How well do first-principles methods describe cubic Laves phase CaAl2?

### C11
| source | value | notes |
|---|---|---|
| revPBE+D3 | 129 GPa | calculated |
| PBEsol | 118 GPa | calculated |
| vdW-DF-cx | 118 GPa | calculated |
| r2SCAN+rVV10 | 125 GPa | calculated |
| BLYP | 93.1 GPa | calculated |
| r2SCANh | 124 GPa | calculated |
| vdW-DF3-opt2 | 117 GPa | calculated |
| PBE0 | 121 GPa | calculated |
| PBE | 111.3 GPa | calculated |
| optB86b-vdW | 117 GPa | calculated |
| rev-vdW-DF2 | 106.1 GPa | calculated |
| LDA | 120.6 GPa | calculated |
| revPBE | 106 GPa | calculated |
| r²SCAN | 123 GPa | calculated |
| measured | 97 GPa | - |

### Formation energy
| source | value | notes |
|---|---|---|
| HSE06 | -0.333 eV/atom | calculated |
| r2SCAN0 | -0.345 eV/atom | calculated |
| r²SCAN | -0.363 eV/atom | calculated |
| OFR2 | -0.354 eV/atom | calculated |
| HSEsol | -0.344 eV/atom | calculated |
| PBEsol | -0.341 eV/atom | calculated |
| PBE | -0.332 eV/atom | calculated |
| PET-MAD-S 1.6 (machine-learned potential) | -0.362 eV/atom | calculated |
| LDA | -0.376 eV/atom | calculated |
| PET-OMATPES (a learned potential that was trained on r2SCAN), at its own relaxed structure and not DFT's | -0.355 eV/atom | calculated |
| rev-vdW-DF2 | -0.37 eV/atom | calculated |
| revPBE+D3 | -0.335 eV/atom | calculated |
| AM05 | -0.308 eV/atom | calculated |
| HSE06+D3 | -0.363 eV/atom | calculated |
| measured | -100 kJ/mol, or -0.346 eV/atom | formation enthalpy |

### Young's modulus
| source | value | notes |
|---|---|---|
| PET-OMat-S (machine-learned potential) | 109.8 GPa | calculated |
| revTPSS | 108 GPa | calculated |
| MACE-MPA-0 (machine-learned potential) | 99.11 GPa | calculated |
| optB86b-vdW | 103 GPa | calculated |
| r²SCAN | 109 GPa | calculated |
| PBE | 100.2 GPa | calculated |
| HSE06 | 103 GPa | calculated |
| HSE06+D3 | 122 GPa | calculated |
| LDA | 110.2 GPa | calculated |
| PBEsol | 107.7 GPa | calculated |
| PBE0 | 101 GPa | calculated |
| PBE+D3 | 110 GPa | calculated |
| vdW-DF2 | 84.6 GPa | calculated |
| r2SCAN0 | 107 GPa | calculated |
| measured | 85.5 GPa | nanoindentation |